DFT results

HSE06 run on Si7C in #6, As substituting for Si (site 2 of 7), 1 in every 28 substituted (remark: doubtful: it includes the strain energy of another functional's geometry) finished: substitution energy = 0.76 eV
WC run on LiBa2CuP2 in #187 finished: electron band mass = 0.47 m0
HSE06 run on LaPdSb2, thin film exposing the (100) face, about 9 Å thick, with arsenic in place of the outermost antimony finished: DOS within ~0.2 eV of EF = 0.368 states/eV per atom
PBEsol run on Mn3Si in #59 (remark: doubtful) finished: magnetization M = 0.12 μ_B/atom
r²SCAN+D3(BJ)-ATM run on La2PdO2 in I4/mmm (remark: doubtful) finished: electron band mass = 0.59 m0
LDA run on MoNi2Zn in #123, (110) surface plane, thickness t = 11.1 Å (remark: doubtful: it includes the strain energy of another functional's geometry) finished: specific surface energy = 2.61 J/m2
MS-PBEl run on Sn4RuP4 in P1 (remark: doubtful: it includes the strain energy of another functional's geometry) finished: heat of formation = -0.12 eV atom⁻¹
vdW-DF3-opt1 run on Sr2MgIr4Sb3 in C222, Pt substituting for Ir (site 1 of 3), 1 in 12 finished: DOS within ~0.4 eV of EF = 0.563 states/eV per atom
r2SCAN run on CaRuFeSi2 in #119, Os substituting for Fe, 1 in every 5 substituted finished: unit-cell parameter a = 4.096 Å, unit-cell parameter c = 9.683 Å, average bond length at the dopant site (4 nearest neighbors) = 2.379 Å, volume change per atom = 1.099 %
HSE06+D3 run on GaAlSe3 in Cmc21, sheet, 2 layers finished: CBM depth below vacuum = 3.78 eV
vdW-DF2 run on BaLaAgS3 in #11, (010) surface plane, thickness t = 6.4 Å finished: CBM depth below vacuum = 3.41 eV
MACE-MPA-0 (machine-learned potential) run on YTaN2 in #166, S substituting for N, 1 in every 14 substituted finished: substitution energy = 1.31 eV
r2SCAN run on Cd2Zn5S7 in #8, Au substituting for Cd (site 1 of 2), 1 in every 4 substituted finished: unit-cell parameter a = 12.92 Å, b-axis lattice constant = 3.846 Å, unit-cell parameter c = 11.83 Å, average bond length at the dopant site (4 nearest neighbors) = 2.473 Å, volume change per atom = -0.945 %
AM05 run on HfZr4BN4 in #8 finished: DOS within ~0.4 eV of EF = 0.273 states/eV per atom
mTASK run on wolframite-type ScTaO4 in P2/c finished: calculated widest gap in the density of states around EF = 5.394 eV, calculated gap between the highest occupied and lowest unoccupied levels = 5.394 eV
PBEsol+DMFT run on ordered NbW0.8Mo0.2 in #123, (110) surface plane, thickness t = 4.5 Å finished: maximum long-time d-shell magnetic moment in the paramagnetic phase = 0.197 μ_B, maximum instantaneous local moment of a d shell = 1.806 μ_B, mass enhancement m*/m = 1.076
LDA run on Ti3AgAl4 in #10, W substituting for Ti (next to 8 Al and 4 Ti), 8.33% W substitution finished: DOS within ~0.4 eV of EF = 0.705 states/eV per atom
r²SCAN+SOC run on BaSrPd2P2 in #164, (11-20) surface plane, thickness t = 6.2 Å finished: DOS within ~0.2 eV of EF = 0.813 states/eV per atom
HSE06 run on C15 TaV2 in #227, Pb substituting for Ta, 1 in every 8 substituted finished: DOS within ~0.4 eV of EF = 0.659 states/eV per atom
r2SCAN run on BaZnGa in #194 finished: unit-cell parameter a = 4.385 Å, unit-cell parameter c = 10.33 Å, theoretical density = 5.257 g/cm^3, nearest-neighbor distance averaged over all atoms = 2.894 Å, min. internuclear distance = 2.532 Å
HSE06 run on Ga7PAs5Sb in #1, Pb substituting for Ga (site 3 of 7), 1 in every 14 substituted finished: calculated widest gap in the density of states around EF = 0.406 eV, calculated gap between the highest occupied and lowest unoccupied levels = 0.000 eV
WC run on Ga2S2Te in #109, C substituting for Ga, 1 in every 16 substituted finished: M_tot per cell = 1 μ_B, maximum local spin moment = 0.153 μ_B
BLYP+D3(BJ) run on In5P2As3 in C2, Te substituting for P, 1 in 6 (remark: doubtful: it includes the strain energy of another functional's geometry) finished: substitution energy = 0.58 eV
r2SCAN run on ordered Hf0.5Zr0.5Zn2 in #216, Al substituting for Zn, 1 in every 16 substituted finished: unit-cell parameter a = 7.322 Å, average bond length at the dopant site (6 nearest neighbors) = 2.609 Å, volume change per atom = 0.370 %
r2SCAN run on AgAuSn in F-43m, neutral Au-on-Sn antisite, 24-atom cell finished: DOS within ~0.4 eV of EF = 0.363 states/eV per atom
HSE06+D3 run on Bi2Te3 in Pnma, sheet, 1 layer finished: calculated band-gap energy = 1.54 eV; vs expt.: Bi2Te3 (rhombohedral tetradymite, R-3m): band gap 0.14 eV (film, 10 layers, 300 K, ARPES)
optB88-vdW run on Sc4Ir2Rh in R-3m, (0001) surface, 21.9 Å film finished: work function φ = 2.34 eV
r2SCAN run on MgPd4Zn2Ga in #123, neutral Pd vacancy, 32-atom supercell finished: DOS within ~0.4 eV of EF = 0.315 states/eV per atom
HSEsol run on TiRu6Si5 in #12 finished: DOS within ~0.4 eV of EF = 0.091 states/eV per atom
HSE06 run on LaBiO3 in #62, (100) surface plane, thickness t = 12.9 Å finished: IP = 5.94 eV
EAM (force field) run on Ni3Co2Pt in #6 finished: speed of sound (shear waves, polycrystal) = 2.357 km s⁻¹, ΘD (elastic) = 350.4 K
r²SCAN+D3(BJ)-ATM run on ordered GaSe0.5S0.5, ultrathin sheet finished: IP = 6.22 eV